Crystal  Symmetry  System  Method  Result  observed
rhombohedral CaSn2N2  R-3m  -  r2SCAN meta-GGA  ΔEf -0.40 eV atom⁻¹  -
monoclinic CoSiSe  P2_1/c  -  r2SCAN+rVV10  magnetic moment 0.00 μ_B/atom  -
rhombohedral CoRu3Sb9Te3  R3  temperature: 300, grain: 50  r2SCAN meta-GGA  largest eigenvalue of κ_lat (r2SCAN, phonon BTE, T = 300 K) 11.43 W m-1 K-1; κL (avg., isotopically pure, 300 K, r2SCAN-BTE) 11.21 W m-1 K-1; relative weight of four-phonon processes in the scattering of heat-conducting phonons at 300 K (r2SCAN Boltzmann transport) 2.9 %; phonon MFP at 50% of cumulative κL at 300 K from the Boltzmann transport equation with r2SCAN 191.5 nm; lattice thermal conductivity along the a axis at 300 K from the Boltzmann transport equation with r2SCAN 10.76 W m-1 K-1; lattice contribution to the thermal conductivity along b at 300 K (Boltzmann transport, r2SCAN meta-GGA) 10.76 W m-1 K-1  -
orthorhombic tin(II) selenide  Ama2  -  HSE06 hybrid DFT  calculated VBM–CBM gap 0.77 eV  SnSe (Pnma): band gap = 0.88 eV (polycrystal, 95% dense, UV-Vis-NIR reflectance)
MgZn7Pd2O10  Pmm2  -  r2SCAN meta-GGA  high-frequency dielectric constant ε∞ (r2SCAN) 4.80  -
cubic Cu3CdSi4O12  Im-3  -  r2SCAN+U  volume 8.4 Å³/atom  -
monoclinic MgBeTi2V2O8  P2_1  -  r2SCAN+U with independent particles and r2SCAN+U's gap  spread in the absorption edge across light polarizations 0.14 eV; IPA optical dielectric constant 6.95; absorption coefficient at 589 nm 3.57 per μm; theoretical maximum solar cell efficiency for a film 30 nm thick 7.1 %  -
monoclinic K2InGaSn4  P2_1  -  r2SCAN+rVV10  incompressibility 37 GPa  -